crystal  symmetry  system  method  result  expt.
Sc8As3Se4  C2/m  S substituting for Se (site 1 of 3), 25% S  MVS  electronic DOS in a window of about ±0.4 eV centered on the Fermi energy 0.450 states/eV per atom  -
thortveitite (Sc2Si2O7)  -  -  HSE  unit-cell edge length a 6.504 angstrom; b-axis lattice constant 8.527 angstrom; lattice constant c 4.692 angstrom  a = 6.503, b = 8.498, c = 4.682 Å (structure refinement, on the paper's own axes)